First-principles data

crystal & symmetry & system & theory & remark & computed minimum vertical band gap [eV] & lab value \\
\hline
AlGa$_5$N$_6$ & P31m, no. 157 & (10-10) facet, 14.3 Å thick film & vdW-DF-C09 & - & 2.160 & - \\
ordered Sn$_{0.5}$Si$_{0.5}$O$_2$ & Cmmm, no. 65 & - & HSE06@PBE & - & 3.696 & - \\
TiSiC$_2$ & P3m1, no. 156 & (11-20) facet, 6.4 Å thick film & DFT-PBE & - & 0.860 & - \\
sinoite (disilicon dinitride oxide) & - & (110) facet, 18.7 Å thick film & HSE06@PBE & - & 5.497 & - \\
InCsSe$_3$ & P2$_1$/c, no. 14 & - & HSE06@PBE & - & 2.350 & - \\
tetragonal zirconium oxide & - & (100) facet, 8.9 Å thick film & HSE06@PBE & - & 4.924 & ZrO2 (tetragonal, P42/nmc): smallest direct gap 5.87 eV (film, nanostructure, 5 nm layers in Al2O3 nanolaminate, Al2O3 absorption subtracted, optical transmission and reflection) \\
Sb$_2$AsS$_2$ & C2/m, no. 12 & (110) facet, 11.0 Å thick film & DFT-r2SCAN & - & 0.710 & - \\
GaCo$_2$LiO$_4$ & C2/m, no. 12 & (010) facet, 4.2 Å thick film & PBE+U & doubtful: the gap is so narrow that the bands may be crossed or inverted & 0.051 & - \\
ordered Ga$_{0.5}$Al$_{0.5}$N & P3m1, no. 156 & (11-20) facet, 9.4 Å thick film & PBEsol+D3 & - & 2.389 & - \\
BiSbSeTe$_2$ & R3m, no. 160 & ultrathin sheet, 2L & DFT-HSE06 & - & 0.752 & - \\
ordered Hf$_{0.5}$Zr$_{0.5}$O$_2$ & Pmmn, no. 59 & (010) facet, 3.5 Å thick film & PBE0@PBE & - & 6.310 & - \\
ZnHgCdTe$_3$ & Imm2, no. 44 & (010) facet, 6.9 Å thick film & HSE06@PBE & - & 1.815 & - \\
beta-YDS & - & (110) facet, 5.4 Å thick film & HSE03 & - & 5.065 & - \\
Ga$_2$InAsSb$_2$ & P3m1, no. 156 & (11-20) facet, 8.6 Å thick film & DFT-PBEsol & - & 0.904 & - \\
SnSi$_2$Ge$_3$ & Cm, no. 8 & (010) facet, 6.1 Å layer with hydrogen surface passivation & DFT-HSE06 & - & 2.132 & - \\
4H-SnS2 & P63mc & sheet, 1 layer & r2SCAN+D3(BJ) & - & 2.228 & bulk SnS2 (CdI2 type, P-3m1): smallest direct gap 2.88 eV (single crystal, forbidden direct transitions, optical absorption) \\
In3AlGa2P3As3 & P31m & (10-10) surface, 12.3 Å film & PBE+D3(BJ) & - & 1.066 & - \\
SiGe & C2/c & (001) surface, 13.9 Å film, hydrogen-capped & DFT-PBE & - & 0.981 & - \\
AlGaInAs$_3$ & P3m1, no. 156 & - & HSEsol & - & 0.914 & - \\
CdCl$_2$ (cadmium(II) chloride) & R-3m, no. 166 & ultrathin sheet, 1 monolayer & HSE06@PBE & - & 5.239 & bulk CdCl2 (R-3m): band gap 6.4 eV (single crystal, near-normal-incidence reflectance) \\
WSSe & P-3m1, no. 164 & ultrathin sheet, 4L & DFT-r2SCAN & - & 1.786 & WSSe (alloy, P63/mmc): optical gap 1.77 eV (1 layer, micro-photoluminescence peak) \\
sphalerite zinc telluride & - & (110) facet, 12.9 Å thick film & DFT-HSE06 & - & 2.629 & bulk ZnTe (cubic, F-43m): band gap 2.26 eV (300 K) \\
chalcopyrite BeSiAs$_2$ & - & (110) facet, 3.8 Å thick film & DFT-PBEsol & - & 1.434 & - \\
12R-lead diiodide & - & - & DFT (LDA) & - & 1.998 & PbI2 (hexagonal, P-3m1): band gap 2.32 eV (298 K) \\